First-principles data

Compound & Space group & System & measured & Functional & Remark & ΔE$_{f}$ [eV/atom] \\
\hline
Cr$_{3}$Mg$_{4}$Al$_{4}$ & Cm & - & - & PET-OMat-S (machine-learned potential) & - & 0.15 \\
SnWSSe$_{3}$ & Pm & - & - & optB88-vdW & doubtful: it includes the strain energy of another functional's geometry & -0.36 \\
Pt$_{3}$CuZn$_{4}$ & Cmcm & - & - & DFT-r2SCAN & - & -0.51 \\
AuAg$_{4}$ & I4/mmm & - & - & DFT-HSE06 & - & -0.03 \\
In$_{4}$Al$_{2}$NAs$_{5}$ & Pm & - & - & DFT-PBEsol & - & -0.16 \\
covellite copper monosulfide & - & - & formation enthalpy = -53 kJ/mol, or -0.275 eV/atom (hexagonal) & MACE-MPA-0 (machine-learned potential) & - & -0.20 \\
HfAlCN & P3m1 & - & - & DFT-HSE06 & doubtful: it includes the strain energy of another functional's geometry & -0.52 \\
Cu$_{5}$Al$_{3}$ & P3m1 & - & - & DFT-r2SCAN & - & -0.02 \\
PdPb$_{3}$ & Pmmn & - & - & PET-OMat-S (machine-learned potential) & - & -0.10 \\
Hf3Au & P4/mmm & - & - & r2SCAN+rVV10 & doubtful: it includes the strain energy of another functional's geometry & -0.32 \\
corundum-type Mg$_{4}$Nb$_{2}$O$_{9}$ & - & - & formation enthalpy = -4424 kJ/mol, or -3.057 eV/atom (powder, DSC heat of reaction of MgO with Nb2O5) & DFT-r2SCAN & - & -3.06 \\
CsCl-type CoFe & - & - & - & DFT (LDA) & - & 0.02 \\
TlGaF6 & R-3 & - & - & SevenNet-l3i5 (machine-learned potential) & - & -2.26 \\
PbCd$_{2}$SSe$_{2}$ & Imm2 & - & - & DFT-PBEsol & - & -0.46 \\
Mn$_{2}$Ag$_{2}$AsS$_{6}$ & C2/m & C2/m order with 56% unlike pairs & - & DFT-r2SCAN & doubtful & -0.46 \\
CaGd3Se4 & Cmmm & - & - & DFT-HSE06 & not the ground state & -1.98 \\